DFT results

Crystal  Symmetry  Case  lab value  Method  Remark  Result
ordered Zr<sub>0.5</sub>Ti<sub>0.5</sub>VO<sub>4</sub>  C222  -  -  DFT (r2SCAN)  -  mean density of states in a window of roughly ±0.4 eV centred on E<sub>F</sub> 0.401 states/eV per atom; spin polarization near the Fermi level 99.47 %; largest on-site spin moment 1.045 Bohr magnetons
Mn-Ga compound MnGa<sub>4</sub>  Im-3m  (001) biaxial strain, ε = +3.6%  unstrained MnGa4 (cubic PtHg4 type, Im-3m): ordered moment = 0.8 μB (for Mn, 1.5 K, neutron powder diffraction)  RPBE  -  mean density of states in a window of roughly ±0.4 eV centred on E<sub>F</sub> 0.346 states/eV per atom; largest on-site spin moment 1.432 Bohr magnetons
TiMoCN  Cm  (001) biaxial strain, ε = -1.2%  -  DFT (PBEsol)  -  mean density of states in a window of roughly ±0.4 eV centred on E<sub>F</sub> 0.376 states/eV per atom; elastic strain energy 5.690 meV atom⁻¹; avg. in-plane stress (+ = tension) -7.155 GPa
selenium (Se)  Pmma  -  -  DFT (LDA)  -  mean density of states in a window of roughly ±0.4 eV centred on E<sub>F</sub> 0.493 states/eV per atom
TaW<sub>3</sub>Si<sub>8</sub> (tantalum tungsten silicide)  Immm  -  -  SCAN  doubtful: the average over energy may be far from the value at the Fermi level itself, and can even change the other way  mean density of states in a window of roughly ±0.4 eV centred on E<sub>F</sub> 0.221 states/eV per atom
VW<sub>2</sub>MoSi<sub>8</sub> (vanadium tungsten molybdenum silicide)  P2/m  -  -  DFT (PBE)  -  mean density of states in a window of roughly ±0.4 eV centred on E<sub>F</sub> 0.255 states/eV per atom
Ta-Nb-Ti-Co compound TaNb<sub>2</sub>TiCo<sub>8</sub>  P3m1  +1.5% [0001] uniaxial strain  -  DFT (PBE)  -  mean density of states in a window of roughly ±0.4 eV centred on E<sub>F</sub> 1.508 states/eV per atom; spin polarization near the Fermi level -9.84 %; largest on-site spin moment 0.752 Bohr magnetons; elastic strain energy 2.666 meV atom⁻¹; uniaxial stress σ (positive in tension) 4.361 GPa
Co<sub>3</sub>Ni<sub>2</sub>Si<sub>10</sub> (cobalt nickel silicide)  C2/m  -2% [100] uniaxial strain  -  DFT (LDA)  -  mean density of states in a window of roughly ±0.4 eV centred on E<sub>F</sub> 0.213 states/eV per atom; elastic strain energy 4.128 meV atom⁻¹; uniaxial stress σ (positive in tension) -5.522 GPa